| crystal | symmetry | theory | result | lab value |
|---|---|---|---|---|
| trigonal tellurium | P3121, No. 152 | r2SCAN+D4 | Hill shear modulus 14.90 GPa; VRH Young's modulus 36.30 GPa; c11 29.13 GPa; c12 7.04 GPa; c13 21.18 GPa | shear modulus 16.67 GPa (A8, approximate), Young's modulus 41 GPa, C11 33 GPa, C12 9 GPa (single crystal, 293 K, ultrasonic), C13 24.9 GPa (trigonal, single crystal, 298 K) |
| β-MoSi2 | P6222 | r2SCAN meta-GGA | Hill shear modulus 164.2 GPa; VRH Young's modulus 395.2 GPa; c11 440.7 GPa; c12 76.29 GPa; c13 130.1 GPa | MoSi2 (I4/mmm): shear modulus 191 GPa, Young's modulus 407 GPa |
| palladium | - | EAM (force field) | Hill shear modulus 49.40 GPa; VRH Young's modulus 136.7 GPa; c11 232.8 GPa; c12 175.8 GPa; c44 71.34 GPa; Poisson's ratio (Voigt–Reuss–Hill average) 0.383 | shear modulus 44.1 GPa (polycrystal, 293 K), Young's modulus 123 GPa (polycrystal, 293 K), C11 227.1 GPa (cubic, single crystal), C12 176.1 GPa (0 K, low-temperature limit), C44 71.37 GPa (single crystal, 293 K, ultrasonic), Poisson's ratio 0.393 (polycrystal, 291 K, cast) |
| orthorhombic barium metasilicate | Amm2, No. 38 | DFT (PBEsol) | Hill shear modulus 55.09 GPa; VRH Young's modulus 138.7 GPa; Poisson's ratio (Voigt–Reuss–Hill average) 0.259; polycrystalline P-wave velocity 5.605 km/s; polycrystalline transverse sound velocity 3.197 km/s | - |
| Al4PN2Sb | Pmm2 | PET-OMat-S (machine-learned potential) | Hill shear modulus 38.05 GPa; VRH Young's modulus 101.7 GPa | - |
| monoclinic Al3AsInSb3 | Cm, No. 8 | PET-OMat-S (machine-learned potential) | Hill shear modulus 26.07 GPa; VRH Young's modulus 66.43 GPa; Poisson's ratio (Voigt–Reuss–Hill average) 0.274; Vickers hardness (empirical model) 3.937 GPa; polycrystalline P-wave velocity 4.349 km/s; polycrystalline transverse sound velocity 2.426 km/s | - |
| hexagonal KO3SbZn4 | P-6m2, No. 187 | MACE-MPA-0 (machine-learned potential) | Hill shear modulus 25.36 GPa; VRH Young's modulus 65.37 GPa; c11 113.5 GPa; c12 58.37 GPa; c13 23.57 GPa; c33 62.63 GPa | - |
| pyrochlore Lu2Ge2O7 | Fd-3m | MACE-MPA-0 (machine-learned potential) | Hill shear modulus 115.4 GPa; VRH Young's modulus 291.9 GPa; c11 387.2 GPa; c12 116.0 GPa; c44 103.7 GPa; Poisson's ratio (Voigt–Reuss–Hill average) 0.264 | - |